r2SCAN meta-GGA gives ScCu2C2 (space group P-3m1) a cell volume per atom of 10.8 Å3/atom.
PBE+U predicts that Cs2NiF5 (space group P4/mmm) has a cell volume per atom of 22.1 Å3/atom.
r2SCAN meta-GGA gives LaTlIn (space group P63/mmc) (no spin) a cell volume per atom of 28.9 Å3/atom.
r2SCAN meta-GGA predicts that strontium disilicide (space group P-3m1) has a cell volume per atom of 23.5 Å3/atom. Experimentally, SrSi2 (P4132) has a volume of 23.26 Å³/atom (diffraction).
r2SCAN meta-GGA gives PtPb4 (space group P4/nbm) a cell volume per atom of 27.6 Å3/atom. When it is measured, the volume is 26.55 Å³/atom (diffraction).
r²SCAN+rVV10 predicts that Hf2TeBr6 (space group C2/m) (no spin) has a cell volume per atom of 31.9 Å3/atom.
HSE06 hybrid DFT predicts that BC2N (space group R3m) has a cell volume per atom of 5.8 Å3/atom.
r²SCAN+U predicts that MnRhF6 (space group P-1) has a cell volume per atom of 12.0 Å3/atom.
r²SCAN+rVV10 gives BaFe2(CN)4 (space group P1) a cell volume per atom of 15.8 Å3/atom.
r²SCAN+rVV10 gives PbB2O3F2 (space group P-3) a cell volume per atom of 11.1 Å3/atom.
r²SCAN+rVV10 predicts that PtTi2O6 (space group P-31m) has a cell volume per atom of 11.6 Å3/atom.
r2SCAN meta-GGA predicts that Mn2Co2RhSb (space group P4mm) has a cell volume per atom of 13.5 Å3/atom.
r2SCAN meta-GGA gives LiGaSi2O6 (space group Aea2) a cell volume per atom of 13.0 Å3/atom. In the lab, LiGaSi2O6 (P21/c) shows a volume of 10.08 Å³/atom (250 K, diffraction).
r2SCAN meta-GGA gives BaCoF4 (space group I-42m) a cell volume per atom of 17.6 Å3/atom. Experiment gives BaCoF4 (Cmc21) a volume of 15.11 Å³/atom (296 K, diffraction).
r2SCAN meta-GGA predicts that cubic yttrium oxyfluoride (space group F-43m) has a cell volume per atom of 13.0 Å3/atom. In experiments on YOF (R-3m), the volume is 13.10 Å³/atom (diffraction).
r2SCAN meta-GGA predicts that TlMnSe2 (space group I-4m2) has a cell volume per atom of 26.3 Å3/atom.
r²SCAN+D4 gives Cl4O7 (space group P1) a cell volume per atom of 17.9 Å3/atom.
r2SCAN meta-GGA predicts that Heusler Pd2TiAl (space group Fm-3m) has a cell volume per atom of 15.0 Å3/atom.
r²SCAN+U predicts that NiTiF6 (space group R-3) has a cell volume per atom of 12.6 Å3/atom.
r²SCAN+rVV10 predicts that Cs2CoAs2 (space group Amm2) has a cell volume per atom of 31.4 Å3/atom.
r2SCAN meta-GGA gives Na2AgI4 (space group C2/m) a cell volume per atom of 36.6 Å3/atom.
GGA-PBE gives LiSi2N3 (space group Cc) a cell volume per atom of 9.7 Å3/atom.
r2SCAN meta-GGA predicts that Zn2Al3Hf2N7 (space group R3m) has a cell volume per atom of 11.4 Å3/atom.
GGA-PBE predicts that Ta5Pt6Sn6 (space group Cm) has a cell volume per atom of 21.7 Å3/atom.